Fe2O3 [P-1, No. 2] by r²SCAN+U → density 4.83 g/cm³, energy above competing phases 65 meV/atom; vs expt.: Fe2O3 (hematite, R-3c): density 5.2 g/cm³ (298 K)
Ta2TiO6 [C2/m, No. 12] by r²SCAN+U → net magnetic moment 0.0 μB/atom
NiCo2Ti [Cmcm, No. 63] by r²SCAN → bulk modulus 183 GPa
AsPH4Cl2 [Cm, No. 8] by r²SCAN+D4 → formation energy -0.3 eV/atom
NiCrAs [P4/nmm, No. 129] by GGA-PBE → density 7.64 g/cm³, energy above competing phases 29 meV/atom, cohesive energy 4.14 eV/atom, states at Fermi level 0.23 per eV per atom
low-temperature orthorhombic NaCN [Pmmn, No. 59] by HSE → net magnetic moment 0.0 μB/atom
Ta4VO4 [Cmmm] by GGA-PBE → formation energy -1.7 eV/atom
NaBC [R3m, No. 160] by HSE → calculated band gap 0.9 eV
Rh5Mg2GdB2 [Cmmm, No. 65] by r²SCAN → density 8.92 g/cm³, energy above competing phases -12 meV/atom, cohesive energy 5.39 eV/atom, states at Fermi level 0.30 per eV per atom
B7C2N7 [R3m] by r²SCAN → volume 6 Å³/atom
SrOsF8 [P-42m] by r²SCAN → density 5.67 g/cm³, energy above competing phases 98 meV/atom, cohesive energy 4.20 eV/atom
chalcopyrite InLiTe2 by r²SCAN+rVV10 → shear modulus 12 GPa, Young's modulus 30 GPa
MnCu2Te2 [P-3m1, No. 164] by r²SCAN+rVV10 → formation energy -0.2 eV/atom
rhombohedral KAsF6 [R-3] by HSE → calculated least direct gap 8.11 eV, density 3.13 g/cm³, energy above competing phases -232 meV/atom
ordered Ba0.45Sr0.55O [P4/mmm, No. 123] by r²SCAN → net magnetic moment 0.0 μB/atom
FeF3 [P6_3/mmc, No. 194] by r²SCAN+U → volume 14 Å³/atom; vs expt.: FeF3 (R-3c): volume 12.98 Å³/atom (diffraction)
Na2AuTl [Pnma] by r²SCAN → formation energy -0.3 eV/atom
IrRhMn [P4/mmm, No. 123] by r²SCAN → density 14.23 g/cm³, energy above competing phases 13 meV/atom, cohesive energy 5.57 eV/atom, states at Fermi level 0.75 per eV per atom
Re4EuB4 [P4_22_12, No. 94] by GGA-PBE → calculated band gap 0.0 eV
SiPN3 [P2_1, No. 4] by r²SCAN+rVV10 → formation energy -0.9 eV/atom
Ti2H [Pn-3m, No. 224] by r²SCAN → density 4.26 g/cm³, cohesive energy 4.14 eV/atom, states at Fermi level 0.723 per eV per atom
NbSiBr8 [C2/m] by HSE → calculated band gap 2.0 eV
AgP2O6 [P21/c] by r²SCAN → calculated least direct gap 1.99 eV
SnPbCu8 [Cmcm, No. 63] by r²SCAN → formation energy 0.0 eV/atom
Pt2Y [Fd-3m, No. 227] by r²SCAN → volume 19 Å³/atom; vs expt.: volume 18.12 Å³/atom (diffraction)
TlSe-type InTlS2 by HSE06 with spin-orbit coupling → calculated band gap 1.3 eV; vs expt.: InTlS2 (C2/c): band gap 2.2 eV (indirect)
MgK2SiS4 [I-4, No. 82] by HSE → calculated least direct gap 4.85 eV
Mg7Pd [C2/m] by r²SCAN → volume 20 Å³/atom
WLaO3N [Cc, No. 9], compare: mixture by GGA-PBEsol → volume in PBEsol 14.02 Å³ per atom, formation energy in PBEsol -2.362 eV per atom
Ni3KAs2 [C2/m, No. 12] by the learned potential PET-OMATPES, at its own relaxed structure and not DFT's → volume, as a learned potential alone relaxes it 17.63 Å³ per atom, formation energy, as a learned potential alone relaxes it -0.379 eV per atom, energy above rivals, as a learned potential alone relaxes it 15 meV per atom
Cs3As2Br9 [P-3m1] by r²SCAN+rVV10 → volume 34 Å³/atom
Ti2CeSi2C [P4/mmm, No. 123] by GGA-PBE → net magnetic moment 0.0 μB/atom